DFT results

tetragonal niobium selenide (Nb$_2$Se) (P4/nmm) / rev-vdW-DF2 / volume per atom: 19 Å3/atom [observed: Nb2Se (C2/m): volume 18.51 Å³/atom (diffraction)]